## Sc2YN3 in P-3m1, Hf_Y center, 1 in 6
PET-OMAD-S (machine-learned potential) results
substitution energy: -1.2 eV

## ordered Ge1.5Si1.5N4 in P-6, Va_Si⁰ center, 28-atom cell
RPBE results
calculated widest gap near the Fermi level: 2.118 eV
calculated gap between filled and empty levels: 0.000 eV

## TiGeSi in C2/c, (001) surface, 8.7 Å film
DFT-PBE results
mean distance to the nearest neighbour: 2.534 Å
distance between the film's outermost nuclei: 6.968 Å
shortest distance between two atoms: 2.442 Å

## B1 scandium monosulfide(001) slab, 7.7 Å film
DFT-PBEsol results
mean distance to the nearest neighbour: 2.491 Å
distance between the film's outermost nuclei: 5.482 Å
shortest distance between two atoms: 2.393 Å

## LiF (lithium fluoride), (110) surface plane, 9.9 Å film
DFT-PBE results
calculated band gap: 6.1 eV
lab value: bulk LiF (NaCl structure, Fm-3m): band gap = 13.6 eV

## GaIn5P3As3 in P31m
DFT-PBE results
density: 4.937 g/cm³
mean distance to the nearest neighbour: 2.545 Å
lattice constant a: 7.323 Å
lattice constant c: 6.965 Å
mean distance from In to its 4 nearest neighbours: 2.629 Å
mean distance from Ga to its 4 nearest neighbours: 2.452 Å

## Ga5InP5As in P3m1, Ti_Ga center (site 4 of 5), 5% Ti
DFT-PBE results
lattice constant a: 3.980 Å
lattice constant c: 19.52 Å
mean distance from the doped site to its 4 nearest neighbours: 2.455 Å
change in volume per atom: 0.422 %

## MoB4 (molybdenum tetraboride) in Immm, F_i⁰ center, 25-atom cell
DFT (LDA) results
density of states within about 0.4 eV of the Fermi level: 0.161 states/eV per atom

## ordered Si0.5Ge0.5(11-20) slab in P3m1, 7.8 Å film, hydrogen-capped
GLLB-SC results
calculated smallest direct gap: 1.890 eV

## ordered PbS0.5Se0.5(11-20) slab in R3m, 6.3 Å film
DFT (LDA) results
electron affinity: 4.3 eV

## KCl (potassium chloride), (001) surface plane, 12.5 Å film
DFT-PBEsol results
electron affinity: 1.2 eV
lab value: KCl (Fm-3m): electron affinity = 0.413 eV

## MnCdO2 in R-3m, Al_Mn center, 1 in 7
DFT-PBE results
remark: not the ground state
density of states within about 0.4 eV of the Fermi level: 0.087 states/eV per atom
spin polarisation near the Fermi level: -7.11 %
net spin moment of the cell: 29.97 μB
largest spin moment on one atom: 4.420 μB

## Li2CuO2 (lithium cuprate) in Immm, Va_O⁰ center, 25-atom cell
DFT-PBE results
mean outward shift of the defect site's first shell of neighbours: 0.059 Å
largest shift of a host atom: 0.227 Å

## CaMgO4 in P21/c, (001) surface, 10.3 Å film
DFT (LDA) results
electron affinity: 1.9 eV

## WSTe in P63mc, two-dimensional crystal, 2 layers
vdW-DF-cx results
remark: doubtful
ionization potential: 3.3 eV

## AlZn(11-20) slab in R-3m, 8.6 Å film
DFT-PBE results
work function: 4.0 eV

## IrLaP in I41md
DFT-PBEsol results
lattice constant a: 4.119 Å
lattice constant c: 14.19 Å
density: 9.988 g/cm³
mean distance to the nearest neighbour: 2.608 Å
shortest distance between two atoms: 2.371 Å
lab value: a = 4.149, c = 14.278 Å (X-ray diffraction)

## Li3Sb (lithium antimonide) in Fm-3m, Va_Sb⁰ center, 32-atom cell
PBEsol+D3(BJ) results
remark: doubtful: the moment doesn't fit the electron count, so bands are partly filled on this k-mesh
net spin moment of the cell: 0.852 μB
largest spin moment on one atom: 0.011 μB

## Ta2C (tantalum hemicarbide) in P-31m
DFT-PBE results
bulk modulus: 269 GPa

## Sn2GeSi7C2 in Cm
DFT (r2SCAN) results
density: 3.987 g/cm³
mean distance to the nearest neighbour: 2.138 Å
lattice constant a: 16.42 Å
lattice constant b: 3.608 Å
lattice constant c: 7.676 Å
β of the conventional cell: 103.5 °

## ReVB4 in P-6m2
r²SCAN+rVV10 results
density of states within about 0.4 eV of the Fermi level: 0.268 states/eV per atom

## rock salt yttrium arsenide in Fm-3m
MACE-MPA-0 (machine-learned potential) results
energy of formation: -1.6 eV per atom
lab value: formation enthalpy = -324 kJ/mol (298 K, thermochemical tables)

## InGa3Se2S2 in P3m1
PBE0@PBE results
calculated widest gap near the Fermi level: 2.393 eV
calculated gap between filled and empty levels: 2.393 eV

## ordered Hf0.5Ti0.5N in P-6m2
DFT-PBEsol results
remark: without LO-TO splitting
top optical phonon: 691 cm⁻¹